formula & symmetry & system & functional & remark & result & measured \\
\hline
SrZrSe3 & Pnma & under uniaxial strain of +1% in the [001] direction, other dimensions fixed & DFT-HSE06 & - & calculated band gap 0.93 eV & - \\
CsSe3Cl & R3m & - & MACE-MPA-0 (machine-learned potential) & doubtful: it relaxed to a cell whose proportions differ from the given one's by over 8% & lowest optical phonon at the zone centre (negative if imaginary) -35.36 cm⁻¹ & - \\
CaMnAu2 & Fm-3m & - & SevenNet-l3i5 (machine-learned potential) & - & volume 20.5 Å³/atom & - \\
Ni2AuIn4 & R-3m & - & AM05 & doubtful: it includes the strain energy of another functional's geometry & formation energy -0.13 eV/atom & - \\
Sr3Al2In4 & C2/m & - & DFT-HSE06 & - & volume 29.2 Å³/atom & - \\
Ti2CSn & Ama2 & - & DFT-HSE06 & - & calculated band gap 0.00 eV & - \\
Cs2CrClBr5 & I4mm & +2.4% biaxial strain in the (001) plane & DFT-r2SCAN & - & density of states within about 0.2 eV of the Fermi level 1.347 states/eV per atom; spin polarisation near the Fermi level 59.29 %; largest spin moment on one atom 2.844 μB; energy relative to the unstrained cell 2.533 meV/atom; mean in-plane stress, positive in tension 0.247 GPa & - \\
Sc2Ga4AlInO12 & C2 & under uniaxial strain of -2% in the [100] direction & DFT-HSE06 & - & calculated smallest direct gap 4.551 eV & - \\
C3H6CrN2O6 & P21/m & at 0.5 GPa & r²SCAN+rVV10 & - & lattice constant b 6.303 Å; lattice constant c 8.062 Å; density 2.083 g/cm³; mean distance to the nearest neighbour 1.194 Å; change in volume -2.877 % & - \\
MoRh & P4/mmm & ε_biax = -0.8% in the (001) plane & OFR2 & - & density of states within about 0.2 eV of the Fermi level 0.521 states/eV per atom; mean Fermi velocity 7.315 10⁵ m/s; energy relative to the unstrained cell 3.380 meV/atom; mean in-plane stress, positive in tension -4.060 GPa & - \\
C4Cl3CoO4Pb & R3 & - & HSE06+D3 & - & volume 21.4 Å³/atom & - \\
CaSc2O4 & Pnma & strained +3.6% in shear between [100] and [010] & DFT-PBEsol & - & energy relative to the unstrained cell 3.523 meV/atom; shear stress 2.708 GPa & - \\
Y2MnS4 & Fd-3m & - & DFT-PBEsol & - & volume 23.3 Å³/atom & - \\
InB3NP3 & Pm & - & DFT-HSE06 & doubtful: it includes the strain energy of another functional's geometry & formation energy 0.02 eV/atom & - \\
Cd3MgS3Te & P3m1 & 4 GPa & TASK & - & calculated band gap 1.64 eV & - \\
NaCl-type TbTe & - & ε_biax = +2% in the (110) plane & MACE-MPA-0 (machine-learned potential) & - & energy relative to the unstrained cell 6.226 meV/atom; mean in-plane stress, positive in tension 1.644 GPa & - \\
Cu2Al3 & P-3m1 & under uniaxial strain of +1.6% in the [1-100] direction & EAM (force field) & - & energy relative to the unstrained cell 2.940 meV/atom; uniaxial stress, positive in tension 4.322 GPa & - \\
LuCu6O8 & Fm-3m & - & PBEsol+DMFT & - & largest lasting moment of a d shell in the paramagnet 0.554 μB; largest instantaneous moment of a d shell 0.901 μB; mass enhancement of the quasiparticles 5.065 & - \\
B1 InN & - & 1 GPa & DFT-r2SCAN & - & lattice constant a 4.654 Å; density 8.489 g/cm³; mean distance to the nearest neighbour 2.327 Å; mean distance from the N site to its 6 nearest neighbours 2.327 Å & InN (hexagonal, P63mc) at ambient pressure: density = 6.88 g/cm³ (298 K) \\
GaB4P4Sb & Imm2 & - & DFT (LDA) & doubtful: it includes the strain energy of another functional's geometry & formation energy -0.11 eV/atom & - \\
C4H12Al2B12Cl12 & P2_1/c & 3 GPa & HSE06+D3 & - & calculated smallest direct gap 4.390 eV & - \\
Sc2FeAl4Sn2 & I4/mmm & - & AM05 & - & volume 18.6 Å³/atom & - \\
C10H8BF2N2 & P-1 & - & rVV10 & without LO-TO splitting & highest zone-center phonon 3137 cm-1 & - \\
GeBiSbTe4 & - & 2D form & SCAN+rVV10 & doubtful & ionization potential 5.28 eV & - \\
VS2 & P6_3mc & - & rev-vdW-DF2 & - & density of states within about 0.2 eV of the Fermi level 0.733 states/eV per atom & - \\
BaZrPbO5 & C2/c & ε_biax = +1% in the (100) plane & DFT-HSE06 & - & volume 17.0 Å³/atom & - \\
LiSr2AgP2 & P-6m2 & - & DFT-r2SCAN & - & lowest optical phonon at the zone centre (negative if imaginary) 94.37 cm⁻¹ & - \\
Ba2Pd6GaAs & R-3m & under uniaxial strain of -1.5% in the [0001] direction & DFT-r2SCAN & - & volume 21.8 Å³/atom & - \\
MgNiN & P4/mmm & - & DFT-PBEsol & - & lowest optical phonon at the zone centre (negative if imaginary) 220.1 cm⁻¹ & - \\
GeSi7 & R-3m & biaxially strained by +2.4% in the (0001) plane, cell otherwise fixed & vdW-DF3-opt2 & - & density of states within about 0.2 eV of the Fermi level 0.476 states/eV per atom; energy relative to the unstrained cell 12.23 meV/atom; mean in-plane stress, positive in tension 3.461 GPa & - \\
Hg2Mg5S4Se3 & R3m & - & PET-OMAD-S (machine-learned potential) & - & shear modulus (Hill average) 13.94 GPa; Young's modulus (Hill average) 38.34 GPa; elastic constant C11 71.54 GPa; elastic constant C12 46.12 GPa; elastic constant C13 36.88 GPa; elastic constant C33 79.01 GPa & - \\
SbF3 & Ama2 & - & PBEsol+D3(BJ) & - & volume 14.8 Å³/atom & volume = 16.76 Å³/atom (diffraction) \\